Calculated properties

Compound  Symmetry  System  measured  Method  Remark  Highest zone-center phonon [cm⁻¹]
Cd3Ga2  P-3m1  -  -  DFT-LDA  without LO-TO splitting  145
YScGaN3  P3m1, #156  -  -  GGA-PBEsol  without LO-TO splitting  613
BaFeRhP2  I-4m2  +1% uniaxial strain along [001], other dimensions held  -  PET-OMat-S (machine-learned potential)  without LO-TO splitting  381
Mn  R-3m  +2% biaxial strain in the (0001) plane  -  HSE06 hybrid DFT  without LO-TO splitting  274
Lu4Al3N7  R3m, #160  -  -  r2SCAN meta-GGA  without LO-TO splitting  717
zinc indium telluride  P-42m, #111  -  ZnIn2Te4 (I-4): highest zone-centre phonon 171 cm⁻¹ (far-infrared reflectivity)  r2SCAN meta-GGA  without LO-TO splitting  180
Rb2NaP  P63/mmc, #194  (0001) plane strained biaxially by +1.5%  -  PET-OMAD-S (machine-learned potential)  without LO-TO splitting  172
Ge5Si3  Cm, #8  (010) plane strained biaxially by -1%  -  Tersoff (force field)  without LO-TO splitting  454
La2AsO2  I4/mmm, #139  in the unit cell of Y2AsO2  -  SevenNet-l3i5 (machine-learned potential)  without LO-TO splitting  499
KSnO3  P4mm  -  -  GGA-PBEsol  without LO-TO splitting  628
MnCo3Ga4  P4/mmm, #123  -  -  MACE-MPA-0 (machine-learned potential)  without LO-TO splitting  226
Cd4SnSe5  I4/mmm, #139  uniaxial ε_[110] = +2%, ε⊥ = 0  -  r2SCAN meta-GGA  without LO-TO splitting  164
LaAgSn  F-43m  -  -  GGA-PBEsol  without LO-TO splitting  139
Sb4S5  P21  at 3 GPa  -  r²SCAN+D3(BJ)  without LO-TO splitting  364
SbCrF6  R-3, #148  -  -  PET-OMat-S (machine-learned potential)  doubtful: it relaxed to a cell whose proportions differ from the given one's by over 8%; without LO-TO splitting  542
SrCa2Ga4  Immm, #71  (001) plane strained biaxially by +1.2%  -  PET-OMAD-S (machine-learned potential)  without LO-TO splitting  197
TiTa2Al4  I4/mmm, #139  -  -  SevenNet-0 (machine-learned potential)  without LO-TO splitting  368
NbIr2Cu  P4/mmm, #123  -  -  PET-OMat-S (machine-learned potential)  without LO-TO splitting  196
L1₁-ordered PtCu  -  (11-20) plane strained biaxially by +3%  -  GGA-PBEsol  without LO-TO splitting  209
Pb2TeI2  R-3m, #166  -  -  vdW-DF3-opt2  without LO-TO splitting  114
CoCuSn4  P4/mmm, #123  -  -  GGA-PBEsol  without LO-TO splitting  187
Sc2PbSnO6  R3, #146  biaxially strained by +3% in the (0001) plane, cell otherwise fixed  -  HSE06 hybrid DFT  without LO-TO splitting  615
Sc3ZnAl2  P4/mmm, #123  -  -  MACE-MPA-0 (machine-learned potential)  without LO-TO splitting  278
SrNi2As2  I4/mmm, #139  (100) plane strained biaxially by +3%  -  HSE06 hybrid DFT  without LO-TO splitting  233
LuScAu2O6  P2/m  +1.5% biaxial strain in the (100) plane  -  r2SCAN meta-GGA  without LO-TO splitting  754
zinc-blende CdTe  F-43m  +0.8% uniaxial strain along [110]  unstrained CdTe (F-43m): highest zone-centre phonon 141 cm⁻¹ (Raman scattering)  GGA-PBEsol  without LO-TO splitting  141
YAgTe2  P-3m1, #164  -  -  PET-MAD-S 1.6 (machine-learned potential)  without LO-TO splitting  184
Ga5AlP4Sb2  Pmm2, #25  -  -  r2SCAN meta-GGA  without LO-TO splitting  413
In4Al2N3P3  C222, #21  -  -  MACE-MPA-0 (machine-learned potential)  without LO-TO splitting  544
Ag4SnSb  P4/mmm  +1% biaxial strain in the (110) plane  -  r2SCAN meta-GGA  without LO-TO splitting  141
WAl2Cu  P4/mmm, #123  -  -  PET-OMat-S (machine-learned potential)  without LO-TO splitting  296
Ga2Al3As5  R3m  -  -  GFN1-xTB (tight binding)  without LO-TO splitting  358